Calculated properties

GGA-PBEsol run on GaAl₂As₂Bi (P3m1), lattice parameters set to GaAl₂As₂Sb values finished: compression modulus = 66 GPa
PBE+D3(BJ) run on selenium disulphide (C2), -1% equibiaxial strain in (010) finished: V/N = 23.5 Å³ per atom
SevenNet-0 (machine-learned potential) run on WTiO4 (Cmmm) (remark: doubtful: it relaxed to a cell whose proportions differ from the given one's by over 8%) finished: wavenumber of the lowest-lying optical phonon at the Brillouin zone centre (negative if imaginary) = -149.5 cm⁻¹
GGA-PBEsol run on Cd₅S₃Se₂ (R3m), 2 GPa finished: ΔV/V = -3.161 %
GGA-PBEsol run on CuMnCl4 (Cmmm) finished: E_form = -0.82 eV atom⁻¹
PET-OMat-S (machine-learned potential) run on In2B2SbP3 (Fmm2) finished: V/N = 19.9 Å³ per atom
DFT-LDA run on BAlPSb (P3m1) finished: calculated band gap Eg = 0.00 eV
HSE06+D3(BJ) run on Sn2Cd2P2IBr, sheet (remark: doubtful) finished: valence band maximum below the vacuum level = 5.63 eV
AM05 run on MgSiSb₂ (P3m1) (remark: without LO-TO splitting) finished: maximum zone-center phonon frequency (no LO-TO splitting) = 352 cm⁻¹
GGA-PBE run on cadmium copper bromide (CdCuBr₄), sheet finished: net magnetic moment μ = 0.17 μ_B/atom
PET-OMat-S+D3(BJ) (machine-learned potential) run on Al2NP (R3m), +1% biaxial strain in the (0001) plane finished: V/N = 15.0 Å³ per atom
rev-vdW-DF2 run on copper indium silicide (CuInSi) (I4mm) finished: V/N = 17.4 Å³ per atom
DFT-LDA run on zinc-blende gallium monoarsenide finished: Voigt–Reuss–Hill shear modulus = 45.90 GPa, isotropic Young's modulus in the Voigt–Reuss–Hill (VRH) scheme = 113.9 GPa, c11 = 116.2 GPa, c12 = 51.96 GPa, c44 = 58.35 GPa; vs measured: shear modulus = 46.6 GPa, Young's modulus = 119 GPa (single crystal), C11 = 118.1 GPa, C12 = 53.5 GPa (zincblende), C44 = 59.4 GPa (at room temperature, on a single crystal)
DFT-LDA run on yttrium scandium aluminum nitride (Y₃Sc₄AlN₈) (Pmmm) (remark: doubtful: it includes the strain energy of another functional's geometry) finished: E_form = -2.01 eV atom⁻¹
r²SCAN run on niobium vanadium nitride (Nb₃VN₄) (Pm3̄m) (remark: doubtful: the run may have ended in a false, metastable or unconverged electronic or spin state) finished: V/N = 10.5 Å³ per atom
GGA-PBEsol run on zirconium tungsten oxide (ZrWO₅) (Pmn2₁), +3.6% equibiaxial strain in (010) finished: lattice constant a = 3.977 Å, c-axis lattice parameter = 13.87 Å